How well do first-principles methods describe KMgPO4·H2O (Pmn21)?

Volume
- lab: 10.95 Å³/atom (224 K, diffraction)
- calculated, the RPA on the volume (on r2SCAN's orbitals): 10.89 Å³/atom
- calculated, r²SCAN: 10.9 Å³/atom
- calculated, r2SCAN+rVV10: 10.7 Å³/atom